Computed values

Ga2AlN3 (P3m1) was studied in GGA-PBE, where its elastic modulus C33 equals 385.4 GPa, its elastic modulus C44 equals 92.96 GPa, its VRH Poisson's ratio equals 0.248, its H_V (empirical estimate) equals 16.32 GPa, its longitudinal wave velocity of the polycrystalline aggregate equals 7.982 km/s and its isotropic aggregate V_S equals 4.619 km/s. Within GGA-PBEsol, Ge3Si3N8 (R3) is found to have an elastic modulus C33 of 468.0 GPa, an elastic modulus C44 of 105.8 GPa, a VRH Poisson's ratio of 0.275, a H_V (empirical estimate) of 18.28 GPa, a longitudinal wave velocity of the polycrystalline aggregate of 9.104 km/s and an isotropic aggregate V_S of 5.069 km/s. CsKMgSe2 (P-4m2, tetragonal) was studied in GGA-PBEsol, where its elastic modulus C33 equals 45.35 GPa, its elastic modulus C44 equals 6.98 GPa, its VRH Poisson's ratio equals 0.345, its longitudinal wave velocity of the polycrystalline aggregate equals 3.246 km/s, its isotropic aggregate V_S equals 1.579 km/s and its Debye temperature derived from elastic moduli equals 163.8 K. TlBiTe2 (R-3m, rhombohedral) was studied in GGA-PBE, where its elastic modulus C33 equals 36.91 GPa, its elastic modulus C44 equals 23.21 GPa, its VRH Poisson's ratio equals 0.248, its longitudinal wave velocity of the polycrystalline aggregate equals 2.591 km/s, its isotropic aggregate V_S equals 1.499 km/s and its Debye temperature derived from elastic moduli equals 149.6 K. As measured, CdSe (P63mc) has a C33 of 81.7 GPa, a C44 of 13.4 GPa (hexagonal, single crystal, 298 K), a Poisson's ratio of 0.37, a longitudinal speed of sound of 3.63 km/s, a transverse speed of sound of 1540 m/s (hexagonal, class 6mm, piezoelectrically stiffened shear mode v4D) and a Debye temperature of 181 K. wurtzite CdSe was studied in LAK, where its elastic modulus C33 equals 62.36 GPa, its elastic modulus C44 equals 13.80 GPa, its VRH Poisson's ratio equals 0.363, its longitudinal wave velocity of the polycrystalline aggregate equals 3.628 km/s, its isotropic aggregate V_S equals 1.681 km/s and its Debye temperature derived from elastic moduli equals 180.4 K. GeSi2 (P3m1) (on the lattice of SnSi2) was studied in r²SCAN, where its elastic modulus C33 equals 112.8 GPa, its elastic modulus C44 equals 48.71 GPa, its VRH Poisson's ratio equals 0.023, its longitudinal wave velocity of the polycrystalline aggregate equals 6.069 km/s, its isotropic aggregate V_S equals 4.241 km/s and its Debye temperature derived from elastic moduli equals 470.9 K. ordered CdSe0.5Te0.5 (R3m, rhombohedral) was studied in r²SCAN, where its elastic modulus C33 equals 74.47 GPa, its elastic modulus C44 equals 12.95 GPa, its VRH Poisson's ratio equals 0.353, its longitudinal wave velocity of the polycrystalline aggregate equals 3.413 km/s, its isotropic aggregate V_S equals 1.628 km/s and its Debye temperature derived from elastic moduli equals 172.2 K. Within GGA-PBE, ordered Ga0.5Al0.5P (P-4m2, tetragonal) is found to have an elastic modulus C33 of 124.6 GPa, an elastic modulus C44 of 62.21 GPa, a VRH Poisson's ratio of 0.244, a H_V (empirical estimate) of 7.396 GPa, a longitudinal wave velocity of the polycrystalline aggregate of 6.773 km/s and an isotropic aggregate V_S of 3.940 km/s. As measured, SiO2 (P41212) has a C33 of 42.4 GPa (Brillouin scattering) and a C44 of 67.2 GPa (single crystal, Brillouin scattering). low cristobalite (SiO2) was studied in GGA-PBE, where its elastic modulus C33 equals 44.48 GPa and its elastic modulus C44 equals 72.40 GPa. CuPt-ordered GaP0.5As0.5 was studied in GGA-PBEsol, where its elastic modulus C33 equals 159.2 GPa, its elastic modulus C44 equals 42.46 GPa, its VRH Poisson's ratio equals 0.241, its H_V (empirical estimate) equals 7.262 GPa, its longitudinal wave velocity of the polycrystalline aggregate equals 5.437 km/s and its isotropic aggregate V_S equals 3.174 km/s. InAlPSb (P3m1, trigonal) was studied in PBE+D3(BJ), where its elastic modulus C33 equals 123.4 GPa and its elastic modulus C44 equals 22.11 GPa. Within GFN1-xTB (tight binding), W2Zr2S5Se3 (P3m1, trigonal) (remark: doubtful: it relaxed to a cell whose proportions differ from the given one's by over 8%) is found to have an elastic modulus C33 of 80.65 GPa and an elastic modulus C44 of 7.33 GPa.